rigid-ion Morse (force field) gives α-quartz GeO2 (P3121) a Hill-averaged shear modulus GH of 21.45 GPa, an aggregate Young's modulus Y (VRH) of 36.67 GPa, an elastic stiffness constant C11 of 49.29 GPa, an elastic stiffness constant C12 of -11.46 GPa, an elastic stiffness constant C13 of -6.59 GPa and an elastic stiffness constant C33 of 36.43 GPa. Experiment gives GeO2 (P3121) a C11 of 68.1 GPa (single crystal, Brillouin scattering), a C12 of 22 GPa (single crystal, Brillouin scattering), a C13 of 32 GPa (single crystal, Brillouin scattering) and a C33 of 118 GPa (single crystal, Brillouin scattering). Experiment gives GeO2 (amorphous, glass) a Young's modulus of 43.3 GPa. Experiment gives GeO2 (rutile, P42/mnm) a shear modulus of 150.9 GPa (293 K, Hill average of single-crystal elastic constants, ultrasonic pulse). GGA-PBEsol predicts that the (100) surface of SnGe (C2/m) (10.7 Å film) has a surface energy per unit area of 0.56 J/m2. r2SCAN+D3(BJ) predicts that Li2AgP (P63/mmc) has a density of states N(E) averaged over approximately EF ± 0.4 eV of 0.062 states/eV per atom. GGA-PBE gives GaAlS3 (P-1) a lattice parameter along the a axis of 3.644 Å, a b of 7.034 Å and a cell length c of 7.961 Å.